[HSE12] PtPd4Bi, (010) film, about 8 Å thick (on the ordered crystal's own axes): work function = 4.8 eV
[DFT (r2SCAN)] indium(III) chloride (C2/m): computed band gap = 4.2 eV
[hybrid DFT (HSE06)] TiNb2Ru3 (P-3m1), (10-10) slab, thickness t = 15.2 Å (remark: doubtful: the cells may differ in a second way, such as a distortion that only some of them made, so their differences needn't come from the stated change): work function = 3.6 eV
[DD-r²SCANH] Ba2ScAsO6 (Fm-3m), S substituting for O, 1 in 24: computed widest gap near the Fermi level = 4.399 eV, computed gap between filled and empty levels = 4.399 eV
[DFT-PBEsol] GdGa2 (P6/mmm), (11-20) slab, thickness t = 6.3 Å: work function = 4.1 eV
[rev-vdW-DF2] VCu2 (P6/mmm): computed band gap = 0.0 eV
[DFT-PBEsol] UAg2Tl2Se4 (C2/m), (010) slab, thickness t = 6.3 Å: mean distance to the nearest neighbour = 2.664 Å, distance between the film's outermost nuclei = 5.087 Å, shortest distance between two atoms = 2.374 Å
[DFT (r2SCAN)] ordered CdS0.75Se0.25 (P-4m2), indium atom occupying a cadmium lattice site (In_Cd) (next to 2 S and 2 Se), sublattice concentration 1/16: lattice constant a = 4.219 Å, lattice constant c = 11.91 Å, mean distance from the doped site to its 4 nearest neighbours = 2.608 Å, change in volume per atom = 1.072 %
[v2-sregTM] Y3NiCu2Al3 (P31m), neutral aluminum vacancy defect (v_Al), 27-atom simulation cell: density of states within about 0.4 eV of the Fermi level = 0.730 states/eV per atom
[hybrid DFT (HSE06)] ordered Ga0.25Al0.75N (I-42m), neutral hydrogen at an interstitial site (H_i), 40-atom simulation cell: computed widest gap near the Fermi level = 4.441 eV, computed gap between filled and empty levels = 0.000 eV [expt.: Ga0.25Al0.75N (alloy, wurtzite, P63mc): band gap 5.25 eV (film, 300 K, deep-UV photoluminescence)]
[hybrid DFT (HSE06)] ordered Cs0.5Rb0.5NaSe0.75S0.25 (I4mm): energy of mixing from CsRbNa2S2 and CsRbNa2Se2 in the P4mm structure = 3.509 meV/atom
[DFT (r2SCAN)] ZrIrAs (P-62m): density of states within about 0.2 eV of the Fermi level = 0.627 states/eV per atom